formula & space group & case & theory & remark & result & observed \\
\hline
PdRb$_{2}$H$_{6}$ & Fm$\bar{3}$m & +1.6% uniaxial strain along [110] & DFT-r2SCAN & without LO-TO splitting & highest zone-center phonon 1965 cm⁻¹ & - \\
Hg$_{3}$Cd$_{2}$BeTe$_{6}$ & P3m1 & - & DFT-r2SCAN & - & formation energy -0.31 eV per atom & - \\
famatinite Cu$_{3}$SbS$_{4}$ & I$\bar{4}$2m & +1.6% biaxial strain in the (100) plane & DFT-r2SCAN & - & volume 19.6 Å³ per atom & unstrained Cu3SbS4 (I-42m): volume 19.49 Å³/atom (diffraction) \\
Al$_{3}$Pt$_{4}$W & P4/mmm & - & r2SCAN+SOC & - & volume 14.5 Å³ per atom & - \\
Pd$_{3}$AuW$_{2}$ & Pmm2 & +2.4% uniaxial strain along [001] & MS-PBEl & - & density of states within about 0.2 eV of the Fermi level 0.506 states/eV per atom; energy relative to the unstrained cell 8.498 meV/atom; uniaxial stress, positive in tension 7.325 GPa & - \\
AgCuSn4 & P4/mmm & - & MACE-MPA-0 (machine-learned potential) & without LO-TO splitting & highest zone-center phonon 125 cm⁻¹ & - \\
In$_{2}$CuAgS$_{4}$ & I$\bar{4}$2m & - & SevenNet-l3i5 (machine-learned potential) & - & elastic constant C44 24.10 GPa; Poisson's ratio (Hill average) 0.358; longitudinal speed of sound in a polycrystal 4.202 km/s; transverse speed of sound in a polycrystal 1.977 km/s; elastic Debye temperature 231.6 K & - \\
SnPdLuLi & F$\bar{4}$3m & - & r2SCAN+rVV10 & - & formation energy -0.84 eV per atom & - \\
Al$_{2}$Co$_{2}$Si & P$\bar{3}$m1 & - & HISS & - & lowest optical phonon at the zone centre (negative if imaginary) 254.3 cm⁻¹ & - \\
AlGa$_{2}$BP$_{4}$ & R3m & - & DFT-r2SCAN & doubtful & lattice thermal conductivity along the c axis at 300 K 15.88 W/(m K) & - \\
InAuPt & Imma & - & PET-OMat-S (machine-learned potential) & - & shear modulus (Hill average) 43.91 GPa; Young's modulus (Hill average) 116.4 GPa; Poisson's ratio (Hill average) 0.325; longitudinal speed of sound in a polycrystal 3.608 km/s; transverse speed of sound in a polycrystal 1.837 km/s; elastic Debye temperature 220.2 K & - \\
Nb$_{2}$Ge & P4/nmm & - & PET-MAD-S 1.6 (machine-learned potential) & without LO-TO splitting & highest zone-center phonon 292 cm⁻¹ & - \\
Zr2Ag & Immm & - & DFT-r2SCAN & - & formation energy -0.11 eV per atom & - \\
LiScRhSb & F-43m & - & PET-MAD-S 1.6 (machine-learned potential) & - & formation energy -0.89 eV per atom & - \\
Ag$_{2}$PtNiO$_{4}$ & P2/m & - & BEEF-vdW & - & volume 13.6 Å³ per atom & - \\
CuIr & R$\bar{3}$m & - & MACE-MPA-0 (machine-learned potential) & without LO-TO splitting & highest zone-center phonon 217 cm⁻¹ & - \\
L12 SnNi$_{3}$ & - & - & AM05 & - & density of states within about 0.2 eV of the Fermi level 0.697 states/eV per atom; mean Fermi velocity 1.517 10⁵ m/s & - \\
Al$_{2}$PN & P4/mmm & - & HISS & - & density of states within about 0.4 eV of the Fermi level 0.077 states/eV per atom; highest zone-centre vibration of the computed cell 577.4 cm⁻¹ & - \\
LiCsGeF$_{6}$ & P312 & +3% biaxial strain in the (0001) plane & SevenNet-l3i5 (machine-learned potential) & - & lowest optical phonon at the zone centre (negative if imaginary) 47.35 cm⁻¹ & - \\
SnIn$_{2}$Sb & R3m & - & MS1 & - & density of states within about 0.2 eV of the Fermi level 0.444 states/eV per atom; mean Fermi velocity 8.238 10⁵ m/s & - \\
3C-silicon carbide & F$\bar{4}$3m & - & OFR2 & - & volume 10.4 Å³ per atom & volume 10.35 Å³/atom (diffraction) \\
Mg2Cd2Zn2Se3S3 & P1 & - & HISS & - & hole mass (harmonic mean over directions) 0.440 m_e; energy of mixing from MgCdZnSe3 and MgCdZnS3 in the Cm structure 2.029 meV/atom & - \\
ZnAg$_{2}$Pd$_{2}$ & I4/mmm & - & HISS & - & elastic constant C33 141.3 GPa; elastic constant C44 64.30 GPa; Poisson's ratio (Hill average) 0.329; longitudinal speed of sound in a polycrystal 4.127 km/s; transverse speed of sound in a polycrystal 2.083 km/s; elastic Debye temperature 277.8 K & - \\
Ga5AlPSb5 & P3m1 & - & DFT-PBEsol & - & lowest optical phonon at the zone centre (negative if imaginary) 28.85 cm⁻¹; mean lattice thermal conductivity at 300 K 13.84 W/(m K); lattice thermal conductivity across the c axis at 300 K 15.55 W/(m K); mean lattice thermal conductivity at 300 K with a single isotope of each element 14.07 W/(m K) & - \\
VGe$_{3}$S$_{8}$ & Immm & - & PBEsol+DMFT & not the ground state & largest lasting moment of a d shell in the paramagnet 0.566 μB; largest instantaneous moment of a d shell 1.821 μB; mass enhancement of the quasiparticles 1.700 & - \\
TiV2Sb & Ama2 & - & DFT-r2SCAN & - & volume 15.7 Å³ per atom & - \\
Ni$_{2}$Al$_{3}$ & Immm & -1% biaxial strain in the (100) plane & BEEF-vdW & - & density of states within about 0.2 eV of the Fermi level 0.431 states/eV per atom; energy relative to the unstrained cell 1.967 meV/atom; mean in-plane stress, positive in tension -2.334 GPa & - \\
InSeH & P$\bar{1}$ & on the lattice of AuSeH & r2SCAN+rVV10 & without LO-TO splitting & highest zone-center phonon 4089 cm⁻¹ & - \\
Sn$_{2}$RbCsO$_{3}$ & R$\bar{3}$m & - & HISS & - & lowest optical phonon at the zone centre (negative if imaginary) 47.56 cm⁻¹ & - \\
RuMn$_{2}$Cr & Fm$\bar{3}$m & on the lattice of CrMn2Ni & DFT-r2SCAN & doubtful: a control may not isolate what it is meant to, or may not be quite as described & density of states within about 0.2 eV of the Fermi level 1.241 states/eV per atom; mean Fermi velocity 2.474 10⁵ m/s; spin polarisation near the Fermi level 2.35 %; largest spin moment on one atom 3.484 μB & - \\
ZnBeSi$_{2}$P$_{4}$ & I$\bar{4}$ & - & DFT-PBEsol & - & elastic constant C33 156.6 GPa; elastic constant C44 78.06 GPa; Poisson's ratio (Hill average) 0.232; longitudinal speed of sound in a polycrystal 7.699 km/s; transverse speed of sound in a polycrystal 4.546 km/s; elastic Debye temperature 576.8 K & - \\
Pd$_{2}$NbTi & P4/mmm & - & MACE-MPA-0 (machine-learned potential) & without LO-TO splitting & highest zone-center phonon 225 cm⁻¹ & - \\